{"formula": "Hf4AlC2", "sg": "P63/mmc", "xc": "r²SCAN+rVV10", "E_f [eV atom⁻¹]": -0.77}
{"formula": "Fe5GaAl2", "sg": "P4/mmm", "xc": "r²SCAN", "magnetic moment [μB/atom]": 0.88}
{"formula": "ZrNi4Pt", "sg": "F-43m", "xc": "a learned potential, harmonic, on a structure that the potential relaxed and DFT didn't", "MLIP-predicted lowest ω_opt(Γ) (< 0 if imaginary) [cm⁻¹]": 125, "highest zone-centre mode wavenumber from an ML force field neglecting LO/TO splitting [cm⁻¹]": 387, "minimum phonon frequency over cell-doubling q-points with a machine-learned interatomic potential (negative values denote imaginary frequencies) [cm⁻¹]": 89, "most negative phonon frequency (MLIP, 0 if no imaginary modes) [cm⁻¹]": 0, "upper limit of the phonon spectrum predicted by an ML potential [cm⁻¹]": 387, "average vibrational frequency calculated with a machine-learned force field [cm⁻¹]": 188}
{"formula": "Ca4Pd5PtP6", "sg": "Immm", "xc": "the Boltzmann equation for a metal (on r²SCAN's electron-phonon coupling, with PBEsol's spin-orbit correction)", "electronic mean free path ℓ at T = 300 K from r²SCAN, with any spin–orbit coupling correction included [nm]": 5.3, "phonon-limited electrical resistivity at 300 K (r2SCAN, including any spin-orbit correction) [micro-ohm cm]": 62.15, "r2SCAN square-wire resistivity ρ (w = 8 nm, T = 300 K, any SOC correction included) [micro-ohm cm]": 69.9, "Drude transport lifetime τ_tr at T = 300 K [fs]": 9.2, "resistivity anisotropy ρ_max/ρ_min (r2SCAN, with any spin-orbit correction)": 1.94, "ρ_ph(300 K) along the best-conducting direction (r2SCAN, SOC-corrected where applicable) [micro-ohm cm]": 52.03}
{"formula": "Ni19Ge12", "sg": "C2", "xc": "r²SCAN", "ratio of the second-largest to the largest principal plasma energy": 0.98, "α_sol (flat surface) [%]": 42, "light transmittance τ_v of a layer of thickness 10 nm under daylight illumination [%]": 35, "−Re(ε)/Im(ε) at a wavelength of 633 nm": 0.32, "power reflection coefficient at 633 nm [%]": 55, "polarization-dependent reflectance difference (633 nm) [points]": 5}
{"formula": "Ca2InN", "sg": "Cmcm", "xc": "PBEsol", "Allen–Dynes logarithmic average frequency [meV]": 7.0, "London penetration depth λ_L in the clean limit [nm]": 88, "coherence length ξ of the defect-free superconductor [nm]": 234, "relative width of the superconducting gap distribution on the Fermi surface [%]": 111, "electron–phonon coupling constant times mean square phonon energy [meV²]": 124}
{"formula": "Zn5TeSe4", "sg": "I-4m2", "xc": "HSE06", "theoretical band gap [eV]": 1.99}
{"formula": "Zr2BS", "sg": "R-3m", "xc": "r²SCAN", "atomic volume [Å^3/atom]": 16.5}
{"formula": "ordered GeTe0.875Se0.125", "sg": "R3m", "xc": "r²SCAN+rVV10", "atomic volume [Å^3/atom]": 26.8}
{"formula": "ThSiO4", "sg": "I41/amd", "xc": "r²SCAN", "shear modulus [GPa]": 61, "modulus of elasticity [GPa]": 164}
{"formula": "barium trisulfide (BaS3)", "sg": "P-421m", "xc": "r²SCAN+rVV10", "theoretical band gap [eV]": 1.77, "observed": "BaS3 (P-421m): band gap 2.51 eV (nanostructure, diffuse reflectance)"}
{"formula": "Hf2PSe2", "sg": "R-3m", "xc": "Meep, on r²SCAN+rVV10", "ER of the wire-grid polarizer (WGP) at 365 nm [dB]": 23.9, "wire-grid transmission for the passed polarisation at 365 nm [%]": 68}
{"formula": "Ti3Se2S4", "sg": "P3m1", "xc": "r²SCAN+D4", "density [g/cm^3]": 3.88, "E_compound − E_competing phases [meV/atom]": 2, "density of states at the Fermi level [per eV per atom]": 0.11}
{"formula": "SnSi2S6", "sg": "C2/c", "xc": "r²SCAN+rVV10", "density [g/cm^3]": 2.92, "E_compound − E_competing phases [meV/atom]": 68, "E_coh [eV atom⁻¹]": 4.11}
{"formula": "InAl2P3", "sg": "Cmc21", "case": "(3 1 0) surface", "xc": "r²SCAN", "surface formation energy [J m-2]": 0.82}
{"formula": "orthorhombic calcium titanium trioxide", "sg": "Pnma", "xc": "r²SCANh", "remark": "without LO-TO splitting", "highest optical phonon frequency at Γ [cm⁻¹]": 832}